First-principles data

Within MACE-MPA-0 (machine-learned potential), alpha-quartz silica is found to have a bulk modulus K of 35 GPa. Experimentally, it has a bulk modulus of 37.1 GPa (on a single crystal).